Task: estimate the PBE+U result for Zr₂MnCuF₁₁ (C2/m).
Answer: cell volume per atom 15 Å^3/atom

Task: estimate the DFT-PBEsol result for Ni₆Pt₅Mn (P4/mmm) (under biaxial strain of +2% in the (001) plane).
Answer: computed band gap 0.0 eV

Task: estimate the DFT (LDA) result for CuInH₂O₂ (P4̄m2).
Answer: DOS near E_F (about ±0.2 eV) 0.118 states/eV per atom

Task: estimate the DFT-PBE result for MnCdAsCl (R3m) (remark: not the ground state).
Answer: cell volume per atom 28 Å^3/atom

Measurements on Zn (distorted hcp, P63/mmc) find a density of 7.14 g/cm³ (298 K).
Task: estimate the DFT-PBEsol result for Zn (Fmmm).
Answer: calculated density 7.441 g/cm3, mean nearest-neighbour distance 2.577 Å, length of lattice vector a 2.577 Å, lattice parameter b 4.518 Å, lattice parameter c 5.014 Å and avg. NN distance at the Zn site (8 neighbors) 2.649 Å

Task: estimate the DFT (r2SCAN) result for ordered Sc₀.₂₅Al₀.₇₅N (P3m1) (constrained to the GaAl₃N₄ lattice).
Answer: hole effective mass m_h* harmonically averaged over directions 1.256 m₀

Q: What does DFT (LDA) give for Ge2SSe (Amm2) (remark: doubtful: it includes the strain energy of another functional's geometry)?
A: The E_form is -0.3 eV per atom.

Q: What does MACE-MPA-0 (machine-learned potential) give for PdPt₅Ge₂Si (Amm2) (under biaxial strain of +2.4% in the (001) plane)?
A: The cell volume per atom is 16 Å^3/atom.

Q: What does DFT-PBEsol give for ordered InP₀.₅As₀.₅ (P4̄m2) (+6.75% [001]/[100] shear strain)?
A: The mean nearest-neighbour distance is 2.560 Å, the shortest As–neighbor distance in the first coordination shell is 2.595 Å and the largest As–ligand distance in the first coordination shell is 2.653 Å.

Q: What does PET-MAD-S 1.6 (machine-learned potential) give for Hg2TeS (Fmmm)?
A: The E_form is 0.1 eV per atom.

Q: What does DFT (LDA) give for BiPtY (F4̄3m)?
A: The cell volume per atom is 24 Å^3/atom.

Task: estimate the DFT-PBEsol result for SnZrPb₂O₆ (I4mm).
Answer: calculated density 8.512 g/cm3, mean nearest-neighbour distance 2.140 Å, length of lattice vector a 5.818 Å, lattice parameter c 8.303 Å and avg. NN distance at the Zr site (6 neighbors) 2.082 Å

Task: estimate the GFN1-xTB (tight binding) result for stage-2 lithiated graphite (LiC₁₂).
Answer: cell volume per atom 9 Å^3/atom

Task: estimate the r2SCAN+D3(BJ) result for Hf2TiS3Se3 (Cm) (+0.75% biaxial strain in the (001) plane).
Answer: E_strain 1.139 meV per atom and mean in-plane stress σ_∥ (positive = tensile) 1.196 GPa

Q: What does DFT-PBE give for Ag2AlGaSe4 (Aem2) (remark: doubtful)?
A: The DOS near E_F (about ±0.4 eV) is 0.031 states/eV per atom.

Task: estimate the DFT (LDA) result for NbWS4 (P-6m2) (+1.6% biaxial strain in the (0001) plane).
Answer: computed band gap 0.0 eV

Q: What does DFT-PBE give for MgCaSrBaSi₂O₈ (P3m1) (-1.5% axial strain in the [0001] direction)?
A: The electron effective mass is 0.42 m₀.

Q: What does r2SCAN+rVV10 give for MoVC (I4̄m2)?
A: The DOS near E_F (about ±0.2 eV) is 0.675 states/eV per atom.

Q: What does WC give for Ga₄Cu₃Ba (P4/mmm) (under biaxial strain of +1% in the (001) plane)?
A: The computed band gap is 0.0 eV.

Task: estimate the HSE06@PBE result for ordered ZnS₀.₅Se₀.₅ (P3m1) (under biaxial strain of -1% in the (0001) plane).
Answer: computed band gap 2.6 eV

Task: estimate the DFT-PBE result for moncheite (PtTe₂) (under biaxial strain of -0.5% in the (101̄0) plane).
Answer: DOS near E_F (about ±0.2 eV) 0.414 states/eV per atom, mean carrier speed at the Fermi energy 5.328 10⁵ m/s, E_strain 0.399 meV per atom and mean in-plane stress σ_∥ (positive = tensile) -0.448 GPa

Task: estimate the DFT-PBE result for LaYO3 (R-3c) (remark: doubtful).
Answer: electron effective mass 0.65 m₀

Experimentally, unstrained SiO2 (quartz, P3121) has a band gap of 9.0 eV (approximate).
Task: estimate the DFT (r2SCAN) result for alpha-quartz SiO₂ (P3₁21) (under biaxial strain of +3% in the (112̄0) plane).
Answer: computed band gap 6.1 eV

Task: estimate the DFT-PBEsol result for NiPd₂B₃ (Cmcm) (+1% axial strain in the [010] direction).
Answer: cell volume per atom 9 Å^3/atom

Task: estimate the DFT-PBE result for IrCoRu₂Si₈ (R3̄m).
Answer: DOS near E_F (about ±0.4 eV) 0.439 states/eV per atom

Experiment gives NiTi2 (Fd-3m) a formation enthalpy of -20 kcal/mol (298 K).
Task: estimate the SevenNet-0 (machine-learned potential) result for NiTi2 (Fm-3m).
Answer: E_form -0.2 eV per atom

Q: What does DFT-PBEsol give for ZrO₂ (I4₁/amd) (constrained to the TiO₂ lattice)?
A: The electron effective mass is 0.46 m₀.

Experimentally, Mn4N (Pm-3m) has a volume of 11.57 Å³/atom (diffraction).
Task: estimate the r2SCAN+rVV10 result for Mn₄N (Pm3̄m) (remark: doubtful).
Answer: cell volume per atom 12 Å^3/atom

Q: What does LAK give for Fe₂Ni (Fm3̄m)?
A: The DOS near E_F (about ±0.2 eV) is 0.646 states/eV per atom, the spin polarization near the Fermi level is -60.30 % and the maximum site-projected spin moment is 3.195 μB.

Q: What does DFT (r2SCAN) give for HgY (Pm3̄m)?
A: The B_0 is 74 GPa.

Q: What does MACE-MPA-0 (machine-learned potential) give for ordered Al₁.₅Ga₀.₅Se₃ (R3)?
A: The minimum optical phonon frequency ω_min at the Γ point (imaginary modes negative) is 64.12 cm⁻¹.

Q: What does DFT-PBE give for R8 Si (remark: doubtful: it includes the strain energy of another functional's geometry)?
A: The total energy with respect to the Ia3̄ structure is 2.06 meV per atom.